vdW-DF2 predicts that Pt12SnPb3 in Im-3m has an atomic volume of 20 Å³/atom.
r2SCAN gives ordered KIn0.5Ga0.5Te2 in No. 82 an atomic volume of 39 Å³/atom.
r2SCAN gives BaMg2As2 in No. 139 an atomic volume of 26 Å³/atom.
SevenNet-l3i5 (machine-learned potential) gives YZrTiNi9 in No. 160 an atomic volume of 13 Å³/atom.
PBEsol predicts that CaGa2Al in No. 62 has an atomic volume of 21 Å³/atom.
PET-OMat-S (machine-learned potential) gives La5As4Bi in No. 139 an atomic volume of 31 Å³/atom.
EAM (force field) predicts that ZrNi6Pt2 in Immm has an atomic volume of 12 Å³/atom.
r2SCAN predicts that TiFeP in Pnma has an atomic volume of 12 Å³/atom.
optPBE-vdW gives FrPbBi in No. 44 an atomic volume of 46 Å³/atom.
HSE06 gives Hf2VGe2 in No. 127 an atomic volume of 17 Å³/atom.
PBEsol predicts that Ti2Pd3 in No. 63 has an atomic volume of 15 Å³/atom. Experimentally, it has a volume of 15.33 Å³/atom (diffraction).
PBEsol gives ordered Hf0.5Ti0.5TaGe in No. 107 an atomic volume of 17 Å³/atom.
PBEsol predicts that La3RuIn in No. 194 has an atomic volume of 29 Å³/atom.
PBEsol gives CaMgAuAl in No. 12 an atomic volume of 22 Å³/atom.
PBEsol gives SrLaIr2Ga2 in P-3m1 an atomic volume of 22 Å³/atom.
PBEsol predicts that BaSrTi2O6 in R3m has an atomic volume of 12 Å³/atom.